DFT results

CaSnO3 [Cmcm], (110) surface, 6.0 Å film / optB86b-vdW / calculated band gap: 1.71 eV [observed: bulk CaSnO3 (Pnma): optical gap 4.44 eV (at an unstated temperature)]
Ni2CuIn2, (11-20) film, about 8 Å thick (on the ordered crystal's own axes), with Al for the outermost In / hybrid DFT (HSE06) / calculated band gap: 0.00 eV
cubic barium stannate / vdW-DF3-opt1 / shear modulus (Hill average): 96.87 GPa / Young's modulus (Hill average): 238.5 GPa / Poisson's ratio (Hill average): 0.231 / longitudinal speed of sound in a polycrystal: 6.247 km/s / transverse speed of sound in a polycrystal: 3.694 km/s / elastic Debye temperature: 502.8 K [observed: shear modulus 99.9 GPa (ceramic, 298 K, 95% dense), Young's modulus 244 GPa (ceramic, 298 K, 95% dense), Poisson's ratio 0.22 (cubic, ceramic, 298 K, about 95% dense, derived from measured E and G), longitudinal speed of sound 6373 m/s (ceramic, 95% dense, ultrasonic pulse-echo), transverse speed of sound 3.82 km/s (polycrystal, 95% dense, 295 K, ultrasonic pulse-echo), Debye temperature 522 K (cubic, ceramic, from elastic constants, about 95% dense, ultrasonic pulse-echo)]
SnGe5Se3TeS2 [Cm] / DFT (PBEsol) / mean distance from Te to its 6 nearest neighbours: 2.909 Å / mean distance from S to its 6 nearest neighbours: 2.794 Å
CoNiCu2 [P-6m2] / DFT (PBEsol) / volume: 10.8 Å³/atom
RbCaBrI$_{2}$ [No. 11] / hybrid DFT (HSE06) / lattice constant a: 9.502 Å / lattice constant b: 4.710 Å / lattice constant c: 9.942 Å / density: 3.479 g/cm³ / mean distance to the nearest neighbour: 3.059 Å / β of the conventional cell: 99.85 °
palladium [No. 225] / HISS / density of states within about 0.2 eV of the Fermi level: 1.371 states/eV per atom / mean Fermi velocity: 3.921 10⁵ m/s
La2Rh [R-3m], (11-20) surface, 8.5 Å film / DFT (r2SCAN) / mean distance to the nearest neighbour: 2.741 Å / distance between the film's outermost nuclei: 6.135 Å / shortest distance between two atoms: 2.718 Å
HfRuFeGa [No. 216] / SevenNet-l3i5 (machine-learned potential) / longitudinal speed of sound in a polycrystal: 4.039 km/s / transverse speed of sound in a polycrystal: 1.675 km/s / elastic Debye temperature: 230.4 K
(010) Cd$_{3}$HgS$_{3}$Se surface [No. 8], 10.4 Å film / Stillinger-Weber (force field) / surface energy: 0.81 J/m2
arsenopyrite-type FeAsTe / hybrid DFT (HSE06) / calculated smallest direct gap: 1.655 eV
(100) SrPd$_{2}$Si$_{2}$ surface [No. 139], 4.3 Å film / DFT (r2SCAN) (remark: doubtful) / density of states within about 0.2 eV of the Fermi level: 0.631 states/eV per atom